Q: What does r²SCAN+SOC give for barium zinc nitride (Ba2ZnN2) in I4/mmm, no. 139 (remark: The undoped crystal's own electrons and holes change the coefficient by 10 μV/K or more up to 10¹⁸ per cm³ at 600 K and up to 10¹⁹ at 900 K, and the second set's often at heavier doping and lower temperature too. Those values, of which some even have their sign reversed, hang on the gap, and on giving electrons and holes the same relaxation time. r2SCAN usually makes a gap too narrow. HSE06 gives these bands a gap of 1.21 eV)?
A: The undoped Seebeck coefficient (600 K) is -151 μV/K and the undoped Seebeck coefficient (900 K) is -126 μV/K.

Q: What does r2SCAN give for CdGeO3 ilmenite in R-3 (at 300 K)?
A: The frequency below which heat is carried in 100 nm grains (50%) is 80 cm-1 and the frequency below which heat is carried in 100 nm grains (90%) is 239 cm-1.

Task: estimate the r²SCAN+SOC result for holes in Mg2TiGeN4 in Pmn21.
Answer: highest power factor over relaxation time (300 K) 12 ×10¹⁰ W/(m K² s), highest power factor over relaxation time (600 K) 28 ×10¹⁰ W/(m K² s) and highest power factor over relaxation time (900 K) 34 ×10¹⁰ W/(m K² s)

Q: What does r²SCAN+U give for LiMnO(PO4) in P-1, no. 2?
A: The net magnetic moment is 0.00 μB per atom.

Task: estimate the HSE06 result for cotunnite-type calcium difluoride.
Answer: electronic permittivity 2.25, refractive index 1.50, birefringence 0.003, reflectance below the gap 0.040 and electronic polarisability 2.58 Å³ per formula unit
In experiments on CaF2 (Fm-3m), the electronic permittivity is 2.04, the refractive index is 1.43 (typical value) and the size of the birefringence is 0.0025 (evaporated film, from columnar microstructure, optic axis normal to film).

Task: estimate the r2SCAN result for intermetallic Hf6Pd7Al16 in Fm-3m, no. 225.
Answer: mean linear thermal expansion at 300 K 9.6 ppm/K, mean linear thermal expansion from 300 to 1000 K 10.3 ppm/K, fully quasi harmonic thermal expansion at 300 K 10.1 ppm/K, mean Gruneisen parameter at 300 K 1.73, thermal pressure at 300 K 4.0 MPa/K and zero point swelling 0.48 % of volume

Q: What does HSE06 give for sodium metagallate in R-3m, no. 166?
A: The electronic permittivity is 3.20, the refractive index is 1.79, the birefringence is 0.166, the reflectance below the gap is 0.080 and the electronic polarisability is 4.12 Å³ per formula unit.

Q: What does r²SCAN+SOC give for conduction electrons in potassium tetrahydridozincate in Pnma, no. 62?
A: The highest power factor over relaxation time (300 K) is 16 ×10¹⁰ W/(m K² s), the highest power factor over relaxation time (600 K) is 36 ×10¹⁰ W/(m K² s) and the highest power factor over relaxation time (900 K) is 54 ×10¹⁰ W/(m K² s).

Q: What does r²SCAN+rVV10 and PBEsol+U give for Ba2MnTeSe2 in Pnma, no. 62?
A: The highest polar longitudinal frequency is 238 cm-1.

Q: What does r²SCAN+U and HSE06 give for thulium chromium oxide (TmCrO4) in I4122, no. 98?
A: The highest polar longitudinal frequency is 952 cm-1.

Q: What does HSE06+SOC give for conduction electrons in strontium tungsten oxide (Sr2WO5) in Pnma, no. 62?
A: The Seebeck coefficient at 300 K (doping 1e+18 per cm³) is -676 μV/K, the Seebeck coefficient at 300 K (doping 1e+19 per cm³) is -477 μV/K, the Seebeck coefficient at 300 K (doping 1e+20 per cm³) is -280 μV/K and the Seebeck coefficient at 300 K (doping 1e+21 per cm³) is -84 μV/K.

Task: estimate the r2SCAN result for pyrochlore dysprosium dititanate.
Answer: nearest neighbours (Ti–O) 1.96 Å and nearest neighbours (Dy–O) 2.18 Å

Task: estimate the r²SCAN+U result for zinc iron chromium oxide (Zn2FeCr3O8) in R-3m, no. 166 (remark: without LO-TO splitting).
Answer: highest zone-center phonon frequency 681 cm⁻¹

Q: What does r2SCAN give for LiMg(NH3)2(BH4)3 in P63/m, no. 176?
A: The vibrational free energy (50 K) is 217 meV/atom, the vibrational free energy (100 K) is 216 meV/atom, the vibrational free energy (200 K) is 211 meV/atom, the vibrational free energy (298 K) is 201 meV/atom, the vibrational free energy (600 K) is 151 meV/atom and the vibrational free energy (1000 K) is 49 meV/atom.

Q: What does r2SCAN give for Mg2InTaN4 in I-42m?
A: The elastic constant (C11) is 200 GPa, the elastic constant (C12) is 119 GPa, the elastic constant (C13) is 114 GPa, the elastic constant (C33) is 176 GPa, the elastic constant (C44) is 88.9 GPa and the elastic constant (C66) is 86.9 GPa.

Task: estimate the HSE06+SOC result for free holes in strontium palladium fluoride (Sr2PdF6) in Cmce, no. 64 (remark: The holes are so heavy that they may hop rather than move in bands, which the calculation assumes).
Answer: highest power factor over relaxation time (300 K) 2.2 ×10¹⁰ W/(m K² s), highest power factor over relaxation time (600 K) 1.2 ×10¹⁰ W/(m K² s) and highest power factor over relaxation time (900 K) 0.86 ×10¹⁰ W/(m K² s)

Task: estimate the r²SCAN+rVV10 result for Nd4N2Te3 in Pnma (at 300 K).
Answer: lattice thermal conductivity 1.2 W/(m K), isotopically pure lattice thermal conductivity 1.2 W/(m K), lattice thermal conductivity in 100 nm grains 0.99 W/(m K), lattice thermal diffusivity 0.87 mm²/s, isochoric heat capacity 1.38 MJ/(m³ K) and heat capacity weighted anharmonic linewidth percent of frequency 1.8

Task: estimate the r2SCAN result for K3Ta3O6(BO3)2 in P-62m, no. 189 (remark: without LO-TO splitting).
Answer: highest zone-center phonon frequency 1338 cm⁻¹

Task: estimate the HSE06+SOC result for conduction electrons in Sb2O(SO4)(TeO3) in P-1, no. 2.
Answer: Seebeck coefficient at 600 K (doping 1e+18 per cm³) -712 μV/K, Seebeck coefficient at 600 K (doping 1e+19 per cm³) -514 μV/K, Seebeck coefficient at 600 K (doping 1e+20 per cm³) -316 μV/K and Seebeck coefficient at 600 K (doping 1e+21 per cm³) -121 μV/K

Q: What does r2SCAN give for intermetallic La2Ni2In in P4/mbm, no. 127?
A: The resistivity rise at 300 K is 0.34 % per K, the resistivity at 77 K is 15 μΩ cm, the resistivity of 8nm wire along best of three axes at 300 K is 63 μΩ cm, the current weighted mean free path at 300 K is 2.6 nm, the Drude lifetime at 300 K is 5.5 fs and the electronic thermal conductivity by Wiedemann Franz at 300 K is 11 W/(m K).

Q: What does r2SCAN give for Mn2GeS4 in Pnma, no. 62?
A: The mean phonon frequency (Mn) is 134 cm-1, the mean phonon frequency (Ge) is 208 cm-1 and the mean phonon frequency (S) is 242 cm-1.

Task: estimate the r²SCAN+U result for NiSO4 in Pmn21 (at 300 K).
Answer: lattice thermal conductivity (a) 6.5 W/(m K), lattice thermal conductivity (b) 6.2 W/(m K) and lattice thermal conductivity (c) 7.0 W/(m K)

Q: What does r2SCAN give for cesium tetraperoxotantalate(V) in I-42m, no. 121 (remark: without LO-TO splitting)?
A: The highest zone-center phonon frequency is 898 cm⁻¹.
As measured, it has a highest zone-centre phonon of 830 cm⁻¹ (powder, room-temperature Raman).

Task: estimate the r²SCAN and r²SCAN+rVV10 result for Hg3AsSe4Br in P63mc, no. 186.
Answer: electronic permittivity 8.33, ionic permittivity 8.63, refractive index 2.89, birefringence 0.589, reflectance below the gap 0.236 and electronic polarisability 41.8 Å³ per formula unit